Calculated properties

formula & space group & case & method & average volume per atom [Å³/atom] & measured \\
\hline
GeSbTa & P4/nmm & - & vdW-DF-cx & 18.9 & - \\
Co2Si & Fm-3m & - & TM & 11.8 & Co2Si (Pnma): volume 10.89 Å³/atom (diffraction) \\
CaO4Y2 & Cmcm & - & PBEsol & 13.8 & - \\
Ba6GeO2Sn & Fm-3m & - & CAM-B3LYP & 32.6 & - \\
NbS & Pm-3m & - & HSE06 & 18.3 & NbS (P-6m2): volume 15.55 Å³/atom (diffraction) \\
CaCu2Ga3 & P6/mmm & - & r2SCAN & 16.6 & - \\
CaCuFTe & P4/nmm & biaxially strained by -0.75% in the (001) plane & LDA & 17.7 & - \\
tetragonal O2Zr & - & - & PBEsol & 11.1 & volume 11.13 Å³/atom (diffraction) \\